Q: What does HSEsol give for Rb₂Zn₃TeS₃ in P2₁/c?
A: The theoretical least direct gap is 3.36 eV, the theoretical band gap with spin-orbit coupling is 3.25 eV, the density is 4.22 g/cm³ and the energy above competing phases is 33 meV/atom.

Task: estimate the r2SCAN result for ReZn in R3̄m.
Answer: volume 14.4 Å³/atom

Q: What does r²SCAN+U give for TiVO4 in I41md?
A: The energy of formation is -2.86 eV/atom.

Q: What does the learned potential PET-MAD, at its own relaxed structure and not DFT's give for MgBeH₄ in I4₁/a?
A: The volume by a learned potential is 7.38 Å³ per atom, the formation energy by a learned potential is -0.139 eV per atom and the energy above rivals by a learned potential is 42 meV per atom.

Q: What does PBE give for CaCo4 in I4/mmm?
A: The energy of formation is 0.14 eV/atom.

Task: estimate the PBE result for Li₂Ca₄Te₅ in Imm2.
Answer: volume 29.9 Å³/atom

Task: estimate the r²SCAN+U result for Mg₂CoFe₃O₆ in C2/m.
Answer: largest atomic moment 3.40 μB, magnetisation 0.00 T and lead of parallel spins over the best other order -40 meV per magnetic atom

Q: What does PBE give for MgSc₂O₄ in Cmc2₁?
A: The energy of formation is -3.21 eV/atom.

Task: estimate the r2SCAN result for MoMn₄B₂P in I4/mcm.
Answer: volume 10.9 Å³/atom

Q: What does r²SCAN+rVV10 give for Nd(OH)₃·2H₂O in Pnma?
A: The volume is 8.9 Å³/atom.

Q: What does PBE give for Ag₂CuF₄ in P2₁/c?
A: The net moment is 0.00 μB/atom.

Task: estimate the HSE06 result for lithium bicarbonate (LiHCO₃) in Cc.
Answer: energy of formation -1.57 eV/atom

Task: estimate the PBE result for CaMg₂Bi₂ in P3̄m1.
Answer: volume 30.7 Å³/atom
Experiment gives CaMg2Bi2 (P-3m1) a volume of 29.76 Å³/atom (diffraction).

Q: What does r²SCAN+U give for tungsten(III) chloride (WCl₃) in R3̄c?
A: The density is 5.27 g/cm³.

Q: What does r2SCAN give for Li₂Mn₄CdP₄ in Pmm2?
A: The density is 3.82 g/cm³, the energy above competing phases is 20 meV/atom and the cohesive energy is 3.39 eV/atom.

Q: What does PBE+U give for Sr₂FeRuO₆ in C2/m?
A: The volume is 12.4 Å³/atom.

Task: estimate the r²SCAN+rVV10 result for cadmium tetraphosphide (CdP₄) in P2₁/c.
Answer: density 3.85 g/cm³, energy above competing phases -30 meV/atom and cohesive energy 3.24 eV/atom
Experimentally, it has a density of 3.9 g/cm³ (monoclinic).

Task: estimate the PBE result for CsCl-type LiHg in Pm3̄m.
Answer: energy of formation -0.39 eV/atom
When it is measured, the formation enthalpy is -88 kJ/mol.

Q: What does PBEsol give for LuScCuGa in P4/nmm?
A: The net moment is 0.00 μB/atom.

Task: estimate the PBE result for FeB-type MnB in Pnma.
Answer: volume 8.3 Å³/atom
Measurements on it find a volume of 8.58 Å³/atom (diffraction).

Q: What does r²SCAN+rVV10 give for NiMnO₂ in R3̄m?
A: The energy of formation is -1.58 eV/atom.

Q: What does r²SCAN+rVV10 give for SrNi₃O₆ in C2/m?
A: The energy of formation is -1.55 eV/atom.

Task: estimate the r²SCAN+D4 result for SbAsF₆ in Pm.
Answer: volume 16.2 Å³/atom

Q: What does PET-MAD, harmonic (on a structure that the potential relaxed and DFT didn't) give for Ba₂ThP₂S in P3̄m1?
A: The lowest optical phonon at Γ (negative if imaginary) by a learned potential is 59 cm⁻¹, the highest phonon at Γ without the LO shift by a learned potential is 266 cm⁻¹, the lowest phonon among the waves that double the cell (negative if imaginary) by a learned potential is 33 cm⁻¹, the most imaginary phonon (negative, or 0 if there is none) by a learned potential is 0 cm⁻¹, the top of the phonon spectrum by a learned potential is 266 cm⁻¹ and the mean phonon frequency by a learned potential is 142 cm⁻¹.

Q: What does r2SCAN give for Ca₃Ru₄Ge₄ in I4̄3m?
A: The theoretical band gap is 0.00 eV.

Task: estimate the G0W0@r²SCAN result for Ba₂AlH₇ in C2/c.
Answer: theoretical excess of the least direct gap over the band gap by G0W0, before the exciton 0.14 eV

Task: estimate the r2SCAN result for BiCuF₆ in R3̄m.
Answer: energy of formation -2.04 eV/atom

Q: What does r²SCAN+U give for Li₄Fe₃F₁₂ in C2?
A: The largest atomic moment is 4.06 μB, the magnetisation is 0.36 T and the lead of parallel spins over the best other order is -30 meV per magnetic atom.

Q: What does r²SCAN+U give for Mn2(CO3)(SO3) in R3?
A: The largest atomic moment is 4.35 μB, the magnetisation is 0.00 T and the lead of parallel spins over the best other order is -12.8 meV per magnetic atom.

Q: What does r²SCAN+U give for CuTi₂O₅ in Cc?
A: The volume is 10.2 Å³/atom.

Task: estimate the r2SCAN result for ErAsTe in Pnma (remark: 4f moments left out).
Answer: net moment 0.00 μB/atom

Q: What does r2SCAN give for BaAu₂F₈ in I422?
A: The shear modulus is 9 GPa and the Young's modulus is 25 GPa.